Simulation summary

Q: What does r2SCAN+U give for K2Ni2F9 (space group P-3m1)?
A: The volume is 13.8 Å³ per atom.

Task: estimate the r2SCAN+U result for ZnNiMnO4 (space group Imma, No. 74).
Answer: volume 10.2 Å³ per atom

Q: What does DFT-PBE give for NiBeP (space group Pnma, No. 62)?
A: The volume is 11.6 Å³ per atom.

Q: What does DFT-r2SCAN give for NaMoBr4 (space group I41md, No. 109)?
A: The volume is 28.6 Å³ per atom.

Task: estimate the DFT-r2SCAN result for Ba2PbV2O8 (space group R-3m, No. 166).
Answer: volume 15.5 Å³ per atom

Q: What does DFT-r2SCAN give for Tm2O3 (space group R-3c)?
A: The volume is 13.7 Å³ per atom.
Measurements on Tm2O3 (Ia-3) find a volume of 14.43 Å³/atom (diffraction).

Q: What does DFT-r2SCAN give for BPN2F2 (space group P21, No. 4)?
A: The volume is 11.3 Å³ per atom.

Task: estimate the DFT-HSE06 result for KNaSO4 (space group Cc, No. 9).
Answer: volume 16.1 Å³ per atom
In the lab, KNaSO4 (P3m1) shows a volume of 13.96 Å³/atom (diffraction).